DFT results

CdHg4Se3Te2 (space group Imm2), -0.8% biaxial strain in the (001) plane; PBEsol; lowest optical phonon at the zone centre (negative if imaginary) 15.70 cm⁻¹
CuBaAs (space group P6_3/mmc); r2SCAN; calculated band gap 0.00 eV
AlB2N3 (space group Cmc21); r2SCAN (remark: without LO-TO splitting); highest zone-center phonon 1130 cm-1
Y4Si3Ge (space group Cm); GAM; formation energy -0.65 eV/atom
Ga3AlZn2O8 (space group R-3m); r²SCAN+D3(BJ)-ATM; volume 10.0 Å³/atom
In4SbPBi2 (space group I-4), +3% biaxial strain in the (001) plane; r2SCAN; calculated band gap 0.00 eV
TlAgSe (space group Pnma), -0.8% biaxial strain parallel to (010); PET-OMAD-S (machine-learned potential); volume 23.3 Å³/atom [experiment: unstrained TlAgSe (Pnma): volume = 25.11 Å³/atom (diffraction)]
Sc2Zn3Ge (space group R-3m); MACE-MPA-0 (machine-learned potential); shear modulus (Hill average) 50.84 GPa; Young's modulus (Hill average) 128.2 GPa; elastic constant C11 162.1 GPa; elastic constant C12 58.38 GPa; elastic constant C13 59.24 GPa; elastic constant C33 131.5 GPa
ordered Zr2Ge0.5Si0.5 (space group I422); HSE06; volume 19.6 Å³/atom
ThLiNSe (space group R-3m), applied [11-20]–[1-100] shear of +6.75%; HSE06; mean distance to the nearest neighbour 2.406 Å; shortest distance from Se to its first shell of neighbours 2.474 Å; longest distance from Se to its first shell of neighbours 2.608 Å
SnTiHfO6 (space group P312); HSE06; highest zone-centre vibration of the computed cell 739.5 cm⁻¹; energy of mixing from Ti2SnO6 and Hf2SnO6 in the P-31m structure 14.22 meV/atom
SrPdSi (space group P63/mmc); r2SCAN (remark: without LO-TO splitting); highest zone-center phonon 296 cm-1